Simulation summary

| Compound | Space group | System | Method | Remark | Result | experiment |
|---|---|---|---|---|---|---|
| Co7Mo3W2Nb | R3m, no. 160 | biaxially strained by -3.6% in the (0001) plane | GGA-PBEsol | - | volume 11.9 Å³/atom | - |
| HfZr2Se3Te3 | P3m1 | - | TM | doubtful: it includes the strain energy of another functional's geometry | energy of formation -1.15 eV/atom | - |
| Au | Cmcm | - | HSE | doubtful | density of states within about 0.2 eV of the Fermi level 0.245 states/eV per atom; mean Fermi velocity 15.80 10⁵ m/s | - |
| Ir6VSc | P4/mmm, no. 123 | - | r²SCAN | - | calculated band gap 0.00 eV | - |
| Ge3Si4 | R-3m, no. 166 | - | OFR2 | doubtful: it includes the strain energy of another functional's geometry | energy of formation 0.41 eV/atom | - |
| CdSnO3 | R-3 | R-3 order with 62% unlike pairs | SevenNet-l3i5 (machine-learned potential) | - | volume 13.6 Å³/atom | - |
| cesium hexafluoroiridate(IV) | P-3m1, no. 164 | - | GGA-PBEsol | - | volume 18.5 Å³/atom | volume 18.78 Å³/atom (296 K, diffraction) |
| La3MgS | Pmmm, no. 47 | - | GGA-PBEsol | - | bulk modulus 32 GPa | - |